## Sr5Mo2N7 in P-1, triclinic
r²SCAN results
average volume per atom: 17.8 Å^3/atom
experimental value: volume 17.53 Å³/atom (diffraction)

## MnCoP in Pnma, orthorhombic
r²SCAN results
average volume per atom: 11.3 Å^3/atom
experimental value: volume 11.68 Å³/atom (diffraction)

## In6TeO12 in R-3, rhombohedral
r²SCAN results
average volume per atom: 12.3 Å^3/atom

## BaSr2Pt in Cmcm
r²SCAN+rVV10 results
average volume per atom: 39.5 Å^3/atom

## Sc0.25Y0.75VO4 in I41/amd, random alloy
r²SCAN results
average volume per atom: 12.9 Å^3/atom

## Bi5O7Br in Cmce, orthorhombic
r²SCAN+rVV10 results
average volume per atom: 18.7 Å^3/atom
experimental value: volume 18.86 Å³/atom (293 K, diffraction)

## Cd0.35Zn0.65SnAs2 in I-42d, random alloy
r²SCAN+rVV10 results
average volume per atom: 26.0 Å^3/atom

## La11V4O26 in P-1
r²SCAN+U results
average volume per atom: 16.0 Å^3/atom